{"formula": "TiRu2IrO8", "sg": "Cmm2, orthorhombic", "xc": "DFT (LDA)", "D(E) averaged from about 0.4 eV below to about 0.4 eV above EF [states/eV per atom]": 0.546}
{"formula": "CaMg3O4", "sg": "Pm-3m, cubic", "xc": "DFT-PBE", "remark": "doubtful", "mixing energy relative to CaO and MgO in the Fm-3m structure [meV/atom]": 131.0}
{"formula": "GaTeCl", "sg": "Pnnm, orthorhombic", "xc": "PBE+D3(BJ)", "hole effective mass mh* harmonically averaged over directions [mₑ]": 0.352}
{"formula": "tetragonal WSi2", "sg": "I4/mmm", "case": "(001) surface, 3.9 Å film", "xc": "DFT-PBE", "surface energy σ [J m-2]": 2.4}
{"formula": "MgTa2O6", "sg": "P42/mnm, tetragonal", "case": "(001) slab, t_film = 4.6 Å", "xc": "HSE06@PBE", "ionization potential (IP) [eV]": 8.8}
{"formula": "FeCo", "case": "(110) film, about 10 Å thick", "xc": "DFT-PBEsol", "total magnetic moment per atom [μB per atom]": 2.2}
{"formula": "TiRe", "case": "(010) film, ~9 Å thick ({110} of the parent cubic lattice), outermost Ti replaced by Nb", "xc": "RPBE", "work function [eV]": 4.3}
{"formula": "Mg3Al2S6", "sg": "Pnnm", "xc": "PBE+D3(BJ)", "remark": "doubtful: it includes the strain energy of another functional's geometry", "E_f [eV atom⁻¹]": -1.4}
{"formula": "SbAs", "sg": "R3m, rhombohedral", "xc": "SCAN", "Γ-point frequency of the computational cell's topmost phonon branch [1/cm]": 206.5}
{"formula": "Mo2Se3Te", "sg": "Pmm2", "case": "As substituting for Se (site 1 of 3), 8.33% As", "expt.": "Mo2Se3Te (alloy, P63/mmc): optical gap = 1.42 eV (1 layer, photoluminescence peak)", "xc": "PBE+D3(BJ)", "calculated width of the largest electronic gap close to EF [eV]": 0.298, "calculated energy gap between occupied and unoccupied states [eV]": 0.000}
{"formula": "YNiC2", "sg": "Amm2, orthorhombic", "case": "nickel-site platinum, 1 out of 8", "xc": "DFT (r2SCAN)", "cell length a [Å]": 3.609, "b lattice parameter [Å]": 4.516, "unit cell dimension c [Å]": 6.062, "average of the 4 shortest interatomic distances from the doping site [Å]": 2.072, "change in cell volume per atom [%]": 1.916}
{"formula": "fcc Co", "expt.": "saturation moment per atom = 1.7 μB (fcc, approximate value)", "xc": "DFT (LDA)", "total magnetic moment per atom [μB per atom]": 1.6}
{"formula": "Ge4S3Se5", "sg": "C2, monoclinic", "xc": "PBE0@PBE", "calculated direct gap Eg,dir [eV]": 3.492}
{"formula": "GeBi2Te4", "sg": "R-3m", "expt.": "band gap = 0.19 eV (trigonal)", "xc": "DFT (LDA)", "calculated VBM–CBM gap [eV]": 0.5}
{"formula": "TaNbCS", "sg": "Imm2, orthorhombic", "xc": "DFT-PBEsol", "bulk elastic modulus [GPa]": 251}
{"formula": "AgO4I", "sg": "I-42m, tetragonal", "case": "(110) slab, t_film = 11.1 Å", "xc": "DFT-PBE", "CBM depth below vacuum [eV]": 6.5}
{"formula": "Zr2RuPtNi2Si4", "sg": "C222, orthorhombic", "xc": "DFT (r2SCAN)", "D(E) averaged from about 0.4 eV below to about 0.4 eV above EF [states/eV per atom]": 0.480, "Γ-point frequency of the computational cell's topmost phonon branch [1/cm]": 525.6, "mixing energy relative to ZrRuNiSi2 and ZrPtNiSi2 in the I-4m2 structure [meV/atom]": -8.539}
{"formula": "Sn2PbSeTe2", "sg": "P3m1, trigonal", "xc": "HSE06@PBE", "calculated VBM–CBM gap [eV]": 0.2}
{"formula": "TiMo6", "sg": "C2/m, monoclinic", "case": "(110) slab, t_film = 8.6 Å", "xc": "DFT-PBEsol", "mean nearest-neighbour (NN) spacing [Å]": 2.574, "slab thickness between the outermost nuclei [Å]": 7.562, "shortest interatomic distance [Å]": 2.476}
{"formula": "WMoO6", "sg": "Pm, monoclinic", "xc": "PBE0@PBE", "calculated VBM–CBM gap [eV]": 3.6}
{"formula": "HfO2", "case": "(001) film, approximately 10 Å thick, with Se on the outermost O sites", "xc": "DFT-PBE", "ionization potential (IP) [eV]": 6.2}
{"formula": "BaCu2As2", "sg": "I4/mmm, tetragonal", "case": "copper-site aluminum, 1 out of 10", "xc": "DFT-PBE", "D(E) averaged from about 0.4 eV below to about 0.4 eV above EF [states/eV per atom]": 0.420}
{"formula": "B1 LuN", "xc": "WC", "bulk elastic modulus [GPa]": 170}
{"formula": "WMoSe2Te2", "sg": "P3m1, trigonal", "case": "neutral antisite tungsten on the tellurium sublattice (next to 3 Mo), 24-site supercell", "xc": "rev-vdW-DF2", "average outward breathing displacement of the defect's nearest neighbours [Å]": -0.181, "maximum displacement of a host atom from its unrelaxed position [Å]": 0.195}
{"formula": "cubic antiperovskite Ca3NBi", "expt.": "volume = 23.36 Å³/atom (diffraction)", "xc": "DFT-PBE", "volume [Å3/atom]": 24}
{"formula": "TiLi", "sg": "Pm-3m, cubic", "xc": "SevenNet-0 (machine-learned potential)", "Γ-point frequency of the computational cell's topmost phonon branch [1/cm]": 428.0}
{"formula": "Ag2Ni3Sn2", "sg": "C2/m, monoclinic", "case": "(001) slab, t_film = 10.0 Å", "xc": "DFT-PBE", "work function [eV]": 4.0}
{"formula": "Sc3AlInN5", "sg": "Imm2, orthorhombic", "xc": "DFT-PBEsol", "remark": "doubtful: the cell and its end members may not have kept one structure", "mixing energy relative to Sc3In2N5 and Sc3Al2N5 in the Immm structure [meV/atom]": 35.85}
{"formula": "Fe2CoNi", "sg": "Cm, monoclinic", "case": "(010) slab, t_film = 5.0 Å", "xc": "DFT (LDA)", "calculated VBM–CBM gap [eV]": 0.0}
{"formula": "Sr4As2O", "sg": "I4/mmm, tetragonal", "case": "(100) slab, t_film = 4.9 Å", "xc": "DFT-PBE", "calculated VBM–CBM gap [eV]": 0.7}
{"formula": "Ga3PAsSb", "sg": "Cm", "case": "(010) surface, 6.2 Å film", "xc": "DFT-PBE", "mean nearest-neighbour (NN) spacing [Å]": 2.447, "slab thickness between the outermost nuclei [Å]": 4.852, "shortest interatomic distance [Å]": 2.350}
{"formula": "Cr2VO4", "sg": "Fd-3m, cubic", "xc": "DFT (r2SCAN)", "D(E) averaged from about 0.4 eV below to about 0.4 eV above EF [states/eV per atom]": 0.363, "spin polarization near EF [%]": 84.88, "max. atomic spin moment ms [μB]": 3.173}